At the r²SCAN+U level, In₂Mn₂O₇ [Fd3̄m, #227] shows a maximum phonon frequency of 783 cm-1, a phonon band center of 378 cm-1, a Debye temperature θD from the average phonon frequency of 726 K, a widest gap in the phonon density of states of 16 cm-1, an energy of zero-point lattice vibrations of 70.4 meV atom⁻¹ and a mass-specific isochoric heat capacity at 298 K of 0.452 J g⁻¹ K⁻¹. At the r²SCAN+U level, Sr₆MnInB₆O₁₈ [P1̄, #2] shows a maximum phonon frequency of 1361 cm-1, a highest Γ-point LO phonon wavenumber of 1358 cm-1, a phonon band center of 472 cm-1, a Debye temperature θD from the average phonon frequency of 906 K, a widest gap in the phonon density of states of 209 cm-1 and an energy of zero-point lattice vibrations of 87.8 meV atom⁻¹. According to r²SCAN, Sr₂CuAs₂O₈ [C2/m, #12] has a maximum phonon frequency of 931 cm-1, a highest Γ-point LO phonon wavenumber of 919 cm-1, a phonon band center of 360 cm-1, a Debye temperature θD from the average phonon frequency of 690 K, a widest gap in the phonon density of states of 199 cm-1 and an energy of zero-point lattice vibrations of 66.9 meV atom⁻¹. At the r²SCAN+U level, PdFe₂O₅ [C2/c, #15] shows a maximum phonon frequency of 714 cm-1, a highest Γ-point LO phonon wavenumber of 713 cm-1, a phonon band center of 380 cm-1, a Debye temperature θD from the average phonon frequency of 728 K, a widest gap in the phonon density of states of 42 cm-1 and an energy of zero-point lattice vibrations of 70.6 meV atom⁻¹. According to r²SCAN, 2H β-copper thiocyanate has a maximum phonon frequency of 2207 cm-1, a highest Γ-point LO phonon wavenumber of 2207 cm-1, a phonon band center of 425 cm-1, a Debye temperature θD from the average phonon frequency of 815 K, a widest gap in the phonon density of states of 1387 cm-1 and an energy of zero-point lattice vibrations of 79.0 meV atom⁻¹. Experimentally, Gd2O3 (C2/m) has a Debye temperature of 362 K (polycrystal, from elastic constants, sonic resonance). According to r²SCAN, A-gadolinium(III) oxide has a maximum phonon frequency of 589 cm-1, a highest Γ-point LO phonon wavenumber of 582 cm-1, a phonon band center of 284 cm-1, a Debye temperature θD from the average phonon frequency of 545 K, a widest gap in the phonon density of states of 0 cm-1 and an energy of zero-point lattice vibrations of 52.9 meV atom⁻¹. As measured, CdS (P63mc) has a zone-centre LO phonon of 305 cm⁻¹ and a Debye temperature of 215 K (from elastic constants, low-temperature limit, T = 0). At the r²SCAN+rVV10 level, cadmium(II) sulfide [P4₂/mnm, #136] shows a maximum phonon frequency of 327 cm-1, a highest Γ-point LO phonon wavenumber of 320 cm-1, a phonon band center of 172 cm-1, a Debye temperature θD from the average phonon frequency of 330 K, a widest gap in the phonon density of states of 21 cm-1 and an energy of zero-point lattice vibrations of 32.0 meV atom⁻¹. According to r²SCAN+rVV10, PrKSiSe₄ [P2₁, #4] has a maximum phonon frequency of 476 cm-1, a highest Γ-point LO phonon wavenumber of 474 cm-1, a phonon band center of 159 cm-1, a Debye temperature θD from the average phonon frequency of 306 K, a widest gap in the phonon density of states of 171 cm-1 and an energy of zero-point lattice vibrations of 29.7 meV atom⁻¹. At the r²SCAN level, Ga₅Ca₃ [Cmcm, #63] shows a maximum phonon frequency of 222 cm-1, a phonon band center of 145 cm-1, a Debye temperature θD from the average phonon frequency of 279 K, a widest gap in the phonon density of states of 0 cm-1, an energy of zero-point lattice vibrations of 27.0 meV atom⁻¹ and a mass-specific isochoric heat capacity at 298 K of 0.407 J g⁻¹ K⁻¹. According to r²SCAN+U, Fe₄Sr₄O₁₁ [Cmmm, #65] has a maximum phonon frequency of 699 cm-1, a highest Γ-point LO phonon wavenumber of 698 cm-1, a phonon band center of 305 cm-1, a Debye temperature θD from the average phonon frequency of 585 K, a widest gap in the phonon density of states of 0 cm-1 and an energy of zero-point lattice vibrations of 56.7 meV atom⁻¹. At the r²SCAN level, GaPdHf [P6̄2c, #190] shows a maximum phonon frequency of 235 cm-1, a phonon band center of 138 cm-1, a Debye temperature θD from the average phonon frequency of 264 K, a widest gap in the phonon density of states of 0 cm-1, an energy of zero-point lattice vibrations of 25.6 meV atom⁻¹ and a mass-specific isochoric heat capacity at 298 K of 0.203 J g⁻¹ K⁻¹. According to r²SCAN, Suzuki-type MgLi₆Cl₈ [Fm3̄m, #225] has a maximum phonon frequency of 399 cm-1, a phonon band center of 194 cm-1, a Debye temperature θD from the average phonon frequency of 372 K, a widest gap in the phonon density of states of 0 cm-1, an energy of zero-point lattice vibrations of 36.0 meV atom⁻¹ and a mass-specific isochoric heat capacity at 298 K of 0.988 J g⁻¹ K⁻¹. According to r²SCAN, Ca3TeO6 [R-3] has a maximum phonon frequency of 725 cm-1, a highest Γ-point LO phonon wavenumber of 725 cm-1, a phonon band center of 357 cm-1, a Debye temperature θD from the average phonon frequency of 684 K, a widest gap in the phonon density of states of 68 cm-1 and an energy of zero-point lattice vibrations of 66.3 meV atom⁻¹. According to r²SCAN, Rh₂PrGe₂ [I4/mmm, #139] has a maximum phonon frequency of 255 cm-1, a phonon band center of 161 cm-1, a Debye temperature θD from the average phonon frequency of 309 K, a widest gap in the phonon density of states of 35 cm-1, an energy of zero-point lattice vibrations of 29.9 meV atom⁻¹ and a mass-specific isochoric heat capacity at 298 K of 0.240 J g⁻¹ K⁻¹. When NaF (Fm-3m) is measured, the zone-centre LO phonon is 422 cm⁻¹ (single crystal) and the Debye temperature is 492 K (cubic, single crystal). According to r²SCAN, villiaumite (sodium fluoride) has a maximum phonon frequency of 420 cm-1, a highest Γ-point LO phonon wavenumber of 420 cm-1, a phonon band center of 232 cm-1, a Debye temperature θD from the average phonon frequency of 446 K, a widest gap in the phonon density of states of 0 cm-1 and an energy of zero-point lattice vibrations of 43.2 meV atom⁻¹. According to r²SCAN+rVV10, stannous oxalate [C2/c, #15] has a maximum phonon frequency of 1721 cm-1, a highest Γ-point LO phonon wavenumber of 1721 cm-1, a phonon band center of 581 cm-1, a Debye temperature θD from the average phonon frequency of 1114 K, a widest gap in the phonon density of states of 425 cm-1 and an energy of zero-point lattice vibrations of 108.0 meV atom⁻¹. At the r²SCAN level, SrNi12B6 [R-3m] shows a maximum phonon frequency of 628 cm-1, a phonon band center of 304 cm-1, a Debye temperature θD from the average phonon frequency of 584 K, a widest gap in the phonon density of states of 123 cm-1, an energy of zero-point lattice vibrations of 56.6 meV atom⁻¹ and a mass-specific isochoric heat capacity at 298 K of 0.453 J g⁻¹ K⁻¹. According to r²SCAN, ZnCu₂GeTe₂S₂ [C2, #5] has a maximum phonon frequency of 341 cm-1, a highest Γ-point LO phonon wavenumber of 341 cm-1, a phonon band center of 165 cm-1, a Debye temperature θD from the average phonon frequency of 317 K, a widest gap in the phonon density of states of 27 cm-1 and an energy of zero-point lattice vibrations of 30.7 meV atom⁻¹. According to r²SCAN, lithium hexatitanate [C2/m, #12] has a maximum phonon frequency of 970 cm-1, a highest Γ-point LO phonon wavenumber of 970 cm-1, a phonon band center of 395 cm-1, a Debye temperature θD from the average phonon frequency of 757 K, a widest gap in the phonon density of states of 0 cm-1 and an energy of zero-point lattice vibrations of 73.4 meV atom⁻¹. At the r²SCAN level, Ba2SrIrO6 [C2/m] shows a maximum phonon frequency of 755 cm-1, a phonon band center of 282 cm-1, a Debye temperature θD from the average phonon frequency of 540 K, a widest gap in the phonon density of states of 156 cm-1, an energy of zero-point lattice vibrations of 52.4 meV atom⁻¹ and a mass-specific isochoric heat capacity at 298 K of 0.317 J g⁻¹ K⁻¹. According to r²SCAN+rVV10, AgInSnSe4 [I-4] has a maximum phonon frequency of 249 cm-1, a highest Γ-point LO phonon wavenumber of 249 cm-1, a phonon band center of 130 cm-1, a Debye temperature θD from the average phonon frequency of 249 K, a widest gap in the phonon density of states of 19 cm-1 and an energy of zero-point lattice vibrations of 24.1 meV atom⁻¹. At the r²SCAN+U level, ZnMn(CO3)2 [R-3] shows a maximum phonon frequency of 1559 cm-1, a highest Γ-point LO phonon wavenumber of 1559 cm-1, a phonon band center of 555 cm-1, a Debye temperature θD from the average phonon frequency of 1065 K, a widest gap in the phonon density of states of 312 cm-1 and an energy of zero-point lattice vibrations of 103.2 meV atom⁻¹. According to r²SCAN+rVV10, RhS₂O₆F₂ [P1̄, #2] has a maximum phonon frequency of 1351 cm-1, a highest Γ-point LO phonon wavenumber of 1351 cm-1, a phonon band center of 489 cm-1, a Debye temperature θD from the average phonon frequency of 939 K, a widest gap in the phonon density of states of 189 cm-1 and an energy of zero-point lattice vibrations of 91.0 meV atom⁻¹. At the r²SCAN level, CuYS₂ [P3m1, #156] shows a maximum phonon frequency of 365 cm-1, a highest Γ-point LO phonon wavenumber of 362 cm-1, a phonon band center of 189 cm-1, a Debye temperature θD from the average phonon frequency of 363 K, a widest gap in the phonon density of states of 20 cm-1 and an energy of zero-point lattice vibrations of 35.2 meV atom⁻¹. At the r²SCAN level, Ga₅Co₄Mn [P4/mmm, #123] shows a maximum phonon frequency of 283 cm-1, a phonon band center of 188 cm-1, a Debye temperature θD from the average phonon frequency of 360 K, a widest gap in the phonon density of states of 0 cm-1, an energy of zero-point lattice vibrations of 34.9 meV atom⁻¹ and a mass-specific isochoric heat capacity at 298 K of 0.363 J g⁻¹ K⁻¹. At the r²SCAN level, calcium hexafluoroplatinate(IV) [R3̄, #148] shows a maximum phonon frequency of 648 cm-1, a highest Γ-point LO phonon wavenumber of 648 cm-1, a phonon band center of 290 cm-1, a Debye temperature θD from the average phonon frequency of 557 K, a widest gap in the phonon density of states of 218 cm-1 and an energy of zero-point lattice vibrations of 54.0 meV atom⁻¹. According to r²SCAN, Al₂Zn₂Pr [I4/mmm, #139] has a maximum phonon frequency of 291 cm-1, a phonon band center of 178 cm-1, a Debye temperature θD from the average phonon frequency of 342 K, a widest gap in the phonon density of states of 6 cm-1, an energy of zero-point lattice vibrations of 33.2 meV atom⁻¹ and a mass-specific isochoric heat capacity at 298 K of 0.357 J g⁻¹ K⁻¹. According to r²SCAN+rVV10, C₈H₁₀Mn₃N₈O₁₀ [P2₁/c, #14] has a maximum phonon frequency of 3533 cm-1, a highest Γ-point LO phonon wavenumber of 3533 cm-1, a phonon band center of 906 cm-1, a Debye temperature θD from the average phonon frequency of 1737 K, a widest gap in the phonon density of states of 1538 cm-1 and an energy of zero-point lattice vibrations of 168.4 meV atom⁻¹. According to r²SCAN+U, columbite cobalt(II) niobate has a maximum phonon frequency of 877 cm-1, a phonon band center of 373 cm-1, a Debye temperature θD from the average phonon frequency of 715 K, a widest gap in the phonon density of states of 0 cm-1, an energy of zero-point lattice vibrations of 69.3 meV atom⁻¹ and a mass-specific isochoric heat capacity at 298 K of 0.497 J g⁻¹ K⁻¹. According to r²SCAN, double perovskite TaScSr₂O₆ [P2₁/c, #14] has a maximum phonon frequency of 832 cm-1, a phonon band center of 315 cm-1, a Debye temperature θD from the average phonon frequency of 604 K, a widest gap in the phonon density of states of 145 cm-1, an energy of zero-point lattice vibrations of 58.5 meV atom⁻¹ and a mass-specific isochoric heat capacity at 298 K of 0.404 J g⁻¹ K⁻¹. In experiments on As2O3 (phase not stated), the Debye temperature is 140 K (calorimetric). According to r²SCAN+rVV10, claudetite II (diarsenic trioxide) has a maximum phonon frequency of 838 cm-1, a highest Γ-point LO phonon wavenumber of 838 cm-1, a phonon band center of 355 cm-1, a Debye temperature θD from the average phonon frequency of 681 K, a widest gap in the phonon density of states of 92 cm-1 and an energy of zero-point lattice vibrations of 66.0 meV atom⁻¹. At the r²SCAN+U level, AgCuFe2O4 [P-6m2] shows a maximum phonon frequency of 710 cm-1, a phonon band center of 317 cm-1, a Debye temperature θD from the average phonon frequency of 608 K, a widest gap in the phonon density of states of 11 cm-1, an energy of zero-point lattice vibrations of 58.9 meV atom⁻¹ and a mass-specific isochoric heat capacity at 298 K of 0.460 J g⁻¹ K⁻¹.